Computed values

Crystal  Symmetry  System  Functional  Remark  Result  observed
Li₄Fe₂OF₈  Cc, No. 9  -  PBE+U  -  lattice constant a 8.795 Å; length of lattice vector b 5.121 Å; lattice parameter c 13.99 Å; conventional unit-cell parameter β 90.00 deg  -
BePbN₂  P-6m2, No. 187  -  HSE06  -  computed VBM–CBM gap 0.00 eV  -
Hf2S3Se  Cm  -  vdW-DF-cx  doubtful: the gap is so narrow that the bands may be inverted  electron effective mass 1.90 m₀  -
Ti₃CuAl₂  P2/m, No. 10  (001) in-plane biaxial strain of -1%  PBE  -  net magnetic moment μ 0.10 μB per atom  -
Ge5Si7  Cm  -  r²SCAN  doubtful: it includes the strain energy of another functional's geometry  formation energy 0.03 eV per atom  -
HfNb  Cmmm, No. 65  -  PW91  doubtful: it includes the strain energy of another functional's geometry  formation energy 0.12 eV per atom  -
SnSe₂  -  two-dimensional structure, in-plane ε_xx = ε_yy = +2.4%  PBE  -  CBM depth below vacuum 5.38 eV  -
NaHS  P2₁/m, No. 11  +3.6% [001]/[010] shear strain  PET-MAD-S 1.6+D3(BJ) (machine-learned potential)  -  energy relative to the unstrained structure 0.651 meV atom⁻¹; shearing stress (τ) 0.330 GPa  -
Cd6S5Se  P3m1  -  Stillinger-Weber (force field)  -  stiffness matrix element C44 36.97 GPa; polycrystalline Poisson's ratio ν (Hill average) 0.229; longitudinal wave velocity of the polycrystalline aggregate 4.745 km s⁻¹; speed of sound (shear waves, polycrystal) 2.814 km s⁻¹; Debye temperature (elastic) 316.1 K  -
Ba2ZrTiO6  P4/mmm  -2.4% biaxial strain in the (110) plane, other dimensions held  PBE  -  half-trace of the in-plane stress tensor (compression negative) -10.40 GPa  -
SnSi₅C₂  Cm, No. 8  (001) in-plane biaxial strain of -3%  PBE  -  D(E) averaged from about 0.2 eV below to about 0.2 eV above E_F 0.111 states/eV per atom; energy relative to the unstrained structure 21.19 meV atom⁻¹; half-trace of the in-plane stress tensor (compression negative) -6.834 GPa  -
AlTaO₄  I4₁md, No. 109  -  r²SCAN  -  lattice constant a 6.470 Å; lattice parameter c 5.920 Å; ρ 7.287 g cm⁻³; average nearest-neighbor distance ⟨d_NN⟩ 1.906 Å  AlTaO4 (alumotantite, Pbcn): density 7.47 g/cm³
Cd₄SSeTe₂  Pm, No. 6  (001) in-plane biaxial strain of -1.5%  PBEsol  -  lowest optical-branch frequency at the BZ center (negative for an imaginary mode) 20.42 cm^-1  -
TiSi  Cmmm, No. 65  (100) in-plane biaxial strain of +3%  PET-OMat-S (machine-learned potential)  -  average volume per atom 15.1 Å3/atom  -
Ba₂HfO₄  I4/mmm, No. 139  -  HSE06@PBE  -  computed VBM–CBM gap 4.98 eV  -
TiSi₃O₈  Immm, No. 71  -  PBEsol  doubtful: it includes the strain energy of another functional's geometry  formation energy -2.75 eV per atom  -
CuInI₄  P-3m1, No. 164  (0001) in-plane biaxial strain of +2.4%  PBE+D3(BJ)  -  lattice constant a 4.188 Å; lattice parameter c 25.48 Å; ρ 5.887 g cm⁻³; average nearest-neighbor distance ⟨d_NN⟩ 2.954 Å; minimum distance from Cu to its nearest neighbors 2.835 Å; largest Cu–ligand distance in the first coordination shell 2.837 Å  -
LaLuAl₂O₆  R32, No. 155  under uniaxial strain of +2% in the [0001] direction  PBEsol  -  average volume per atom 10.5 Å3/atom  -
Ga₄SeS₃  -  two-dimensional structure, -1.6% in-plane uniaxial strain perpendicular to the shortest lattice vector  r²SCAN+D3(BJ)  doubtful  reciprocal of the direction-averaged inverse hole effective mass 3.155 m₀  -
PbF2  Fm-3m  -  LDA  -  ε_s 22.6  static permittivity 29 (fluorite, single crystal, 298 K)
Pb₂SSe  R-3m, No. 166  (11-20) in-plane biaxial strain of +3%  HSE06  -  computed VBM–CBM gap 0.77 eV  unstrained PbS0.5Se0.5 (alloy, Fm-3m): band gap 0.33 eV (300 K)
2H-CuGaO₂  -  (0001) in-plane biaxial strain of +2%  r²SCAN  -  energy relative to the unstrained structure 8.001 meV atom⁻¹; half-trace of the in-plane stress tensor (compression negative) 5.677 GPa  -
GeSi5C5Sn  Cm  -  MACE-MPA-0 (machine-learned potential)  -  K_0 150 GPa  -
CdSnO3  R3c  -  HSE06@PBE  -  computed VBM–CBM gap 2.33 eV  CdSnO3 (Pnma): band gap 3.0 eV (powder)